Calculated properties

At the GW (G₀W₀@PBE) level, HAlO<sub>2</sub> in Pmn2<sub>1</sub> shows a calculated band gap of 8.84 eV.
At the PBE level, an ultrathin sheet of ordered InSe<sub>0.75</sub>S<sub>0.25</sub> (biaxial strain ε<sub>∥</sub> = +0.8%) shows a calculated band gap of 1.32 eV.
At the WC level, In<sub>2</sub>AlAsSb<sub>2</sub> in P3m1 (at p = 2 GPa) shows a calculated band gap of 0.00 eV.
Experimentally, unstrained InAs (sphalerite, F-43m) has a band gap of 0.36 eV (at Γ). At the B3PW91 level, InAs (indium arsenide) ((111) in-plane biaxial strain of -1.2%) shows a calculated band gap of 0.26 eV.
At the LDA level, AlW in Cmmm (on the lattice of TiW) shows a calculated band gap of 0.00 eV.
According to PBE, InGaAl2N4 in P-42m has a calculated band gap of 1.77 eV.
At the rev-vdW-DF2 level, Ge<sub>2</sub>Ga<sub>2</sub>Te<sub>5</sub> in P-3m1 ((0001) in-plane biaxial strain of -2%) shows a calculated band gap of 0.00 eV.
At the PBEsol level, YFe<sub>2</sub> intermetallic in P6<sub>3</sub>/mmc ((0001) in-plane biaxial strain of +0.75%) shows a calculated band gap of 0.00 eV.
At the HSE06 level, SrIn2As2 in P63/mmc (-2.4% uniaxial strain along [11-20]) shows a calculated band gap of 0.37 eV.
According to PBEsol, ordered Hf<sub>0.25</sub>Zr<sub>0.5</sub>Ti<sub>0.25</sub>O<sub>2</sub> in I-42m (-3% uniaxial deformation along [100]) has a calculated band gap of 3.41 eV.
At the PBE level, PbGeO<sub>4</sub> in I4<sub>1</sub>md (cell parameters taken from PbSiO<sub>4</sub>) shows a calculated band gap of 0.22 eV.
In experiments on MnSe (NaCl type, Fm-3m), the band gap is 2.5 eV. According to PBE, MnSe (manganese selenide) in Cmc2<sub>1</sub> has a calculated band gap of 1.56 eV.
When unstrained BiCrO3 (monoclinic distorted perovskite, C2/c) is measured, the band gap is 1.4 eV (powder, soft X-ray emission and absorption). At the PBE0 level, BiCrO3 in R32 (-3% uniaxial strain along [0001]) shows a calculated band gap of 2.83 eV.
At the PBE0@PBE level, ordered HTa<sub>0.5</sub>Nb<sub>0.5</sub>O<sub>3</sub> in R3 shows a calculated band gap of 4.93 eV.
At the r2SCAN level, Cu<sub>3</sub>TaSe<sub>2</sub>S<sub>2</sub> in Cmm2 shows a calculated band gap of 1.89 eV.
At the rev-vdW-DF2 level, B<sub>2</sub>NP in R3m (+1.6% uniaxial deformation along [0001]) shows a calculated band gap of 0.38 eV.
Experiment gives unstrained Mg3Sb2 (P-3m1) a band gap of 0.82 eV (0 K). At the r2SCAN level, Mg3Sb2 in P-3m1 (-0.5% biaxial strain in the (11-20) plane) shows a calculated band gap of 0.50 eV.
At the LDA level, Si<sub>3</sub>Ge<sub>2</sub>Sn in Imm2 ((001) in-plane biaxial strain of -2.4%) (remark: doubtful: the gap is so narrow that the bands may be crossed or inverted) shows a calculated band gap of 0.06 eV.
At the PBE level, SnPbSSe in R3m (remark: doubtful: the gap is so narrow that the bands may be crossed or inverted) shows a calculated band gap of 0.14 eV.
According to HSE06@PBE, Ca<sub>4</sub>PBiO in I4mm has a calculated band gap of 1.94 eV.
In experiments on unstrained Pd2Si (P-62m), the band gap is 0 eV (a metal, no gap). At the PBEsol level, Pd<sub>2</sub>Si (palladium silicide) in P6<sub>3</sub>/mmc (cell parameters taken from Ni<sub>2</sub>Si) shows a calculated band gap of 0.00 eV.
At the HSEsol level, PbTiO<sub>3</sub> (lead titanium oxide) in P4mm ((001) in-plane biaxial strain of +2.4%) shows a calculated band gap of 2.71 eV.
According to HSEsol, GaBO<sub>3</sub> in R-3c (cell parameters taken from InBO<sub>3</sub>) has a calculated band gap of 3.19 eV.
When InTe (P63/mmc) is measured, the band gap is 1.8 eV (film, 2 layers, scanning tunnelling spectroscopy). At the PBE+D3 level, InTe (indium telluride) in P6<sub>3</sub>/mmc (biaxially strained by -3.6% in the (0001) plane, cell otherwise fixed) shows a calculated band gap of 0.44 eV.